Simulation summary

Formula; Symmetry; System; Method; Result; measured
TaNbBi2; Imm2; -; rVV10; calculated energy band gap 0.00 eV; -
Pt5SSe5Te4; P3m1; -3% biaxial strain parallel to (0001), zero out-of-plane strain; PBE+D3(BJ); "average nearest-neighbor distance 2.544 Å; shortest Pt nearest-neighbour distance 2.468 Å; longest Pt bond length in the first coordination shell 2.617 Å"; -
Bi3Se4; R-3m; -0.8% [11-20] uniaxial strain; GFN1-xTB (tight binding); atomic volume 26.0 Å³ per atom; unstrained Bi3Se4 (R-3m): volume = 29.67 Å³/atom (diffraction)
Ga2AlAs3; Imm2; biaxial ε_∥ = +1.6%, (001) plane; GFN1-xTB (tight binding); atomic volume 23.5 Å³ per atom; -
FeSnF4; Cmmm; lattice parameters set to FeCoF4 values; PBE; calculated energy band gap 0.43 eV; -
PdPtTe2; Pmmm; -; PBEsol; "lattice parameter along the a axis 3.964 Å; b-axis length 3.972 Å; mass per unit volume 8.670 g/cm^3; average nearest-neighbor distance 2.606 Å; shortest Pd nearest-neighbour distance 2.613 Å; longest Pd bond length in the first coordination shell 2.613 Å"; -
TiVO4; Pc; biaxial ε_∥ = +2.25%, (001) plane; LDA; "electronic density of states near the Fermi level (within about 0.4 eV) 0.377 states/eV per atom; electron spin polarization in an energy window around E_F 68.77 %; maximum site-projected spin moment 0.716 μB"; -
Zr2Al3C4; P6_3/mmc; -; vdW-DF-cx; electronic density of states near the Fermi level (within about 0.4 eV) 0.113 states/eV per atom; -
magnesium silicon nitride; R3m; -; rSCAN; atomic volume 10.7 Å³ per atom; -
In3AlN2Sb2; Cmm2; at 1 GPa; rev-vdW-DF2; atomic volume 22.6 Å³ per atom; -
GaAlNP; P3m1; -; PBE; heat of formation -0.37 eV/atom; -
hexagonal Li3P; P63/mmc; -; MACE-MPA-0 (machine-learned potential); atomic volume 14.8 Å³ per atom; volume = 14.63 Å³/atom (167 K, diffraction)